Calculated properties

crystal & symmetry & case & theory & remark & result & experiment \\
\hline
Bi2OSe2 & P4/nmm & at 2 GPa & HSE12s & - & theoretical band gap 1.06 eV & - \\
WRh3 & P63/mmc & - & DFT (PBEsol) & - & reflectance at 589 nm 64.20 %; extinction coefficient at 589 nm 4.356; refractive index at 193 nm 0.988 & - \\
NbIr3 & Pm-3m & - & optB88-vdW & - & density of states within about 0.2 eV of the Fermi level 0.408 states/eV per atom; mean Fermi velocity 6.078 10⁵ m/s; shear modulus (Hill average) 200.4 GPa; Young's modulus (Hill average) 495.9 GPa; elastic constant C11 516.7 GPa; elastic constant C12 213.1 GPa & - \\
ScSbGa2O6 & R3 & keeping the ScSbIn2O6 lattice & r2SCAN meta-GGA & - & mean electron mass 0.72 electron masses & - \\
Sc4Sb2PS & P4/mmm & - & PET-OMAD-S (machine-learned potential) & - & shear modulus (Hill average) 48.25 GPa; Young's modulus (Hill average) 121.6 GPa; elastic constant C11 205.1 GPa; elastic constant C12 22.82 GPa; elastic constant C13 25.05 GPa; elastic constant C33 204.3 GPa & - \\
La3Fe2O3P2 & I4/mmm & +3% shear strain between [100] and [001] & r2SCAN meta-GGA & - & density of states within about 0.2 eV of the Fermi level 0.355 states/eV per atom; energy relative to the unstrained cell 2.704 meV/atom; shear stress 1.919 GPa & - \\
W7Mo2 & P-3m1 & - & PBEsol+DMFT & - & largest lasting moment of a d shell in the paramagnet 0.075 μB; largest instantaneous moment of a d shell 1.715 μB; mass enhancement of the quasiparticles 1.020 & - \\
Ag5Ni & Cmmm & - & EAM (force field) & - & shear modulus (Hill average) 36.91 GPa; Young's modulus (Hill average) 99.98 GPa; Poisson's ratio (Hill average) 0.354; longitudinal speed of sound in a polycrystal 4.011 km/s; transverse speed of sound in a polycrystal 1.905 km/s; elastic Debye temperature 251.8 K & - \\
Nb2TiSi2 & P4/mbm & - & MS-B86bl & - & density of states within about 0.2 eV of the Fermi level 0.267 states/eV per atom & - \\
C13H6F3I2N & P2_12_12_1 & under an applied pressure of 4 GPa & r²SCAN+D3(BJ) & doubtful: the cell isn't fully relaxed & hole mass (harmonic mean over directions) 1.228 m_e & - \\
Lu3YO6 & R-3 & on the lattice of Lu3ScO6 & r2SCAN meta-GGA & - & mean electron mass 0.44 electron masses & - \\
SnCs2I6 & Fm-3m & - & DFT (PBEsol) & - & energy of formation -1.14 eV per atom & - \\
PbZn3SSe3 & Pmm2 & +1.5% uniaxial strain along [010] & GLLB-SC & doubtful & hole mass (harmonic mean over directions) 0.778 m_e & - \\
SC16 GaAs & Pa-3 & uniaxial [110] strain of +2% & MACE-MPA-0 (machine-learned potential) & - & volume 22.3 Å³ per atom & unstrained GaAs (F-43m): volume = 22.59 Å³/atom (diffraction) \\
LiZr4 & C2/m & - & DFT-LDA & doubtful: it includes the strain energy of another functional's geometry & energy of formation 0.13 eV per atom & - \\
Ca2Mg5Si3 & P4mm & on the lattice of Sr2Mg5Si3 & DFT (PBEsol) & - & density of states within about 0.2 eV of the Fermi level 0.289 states/eV per atom & - \\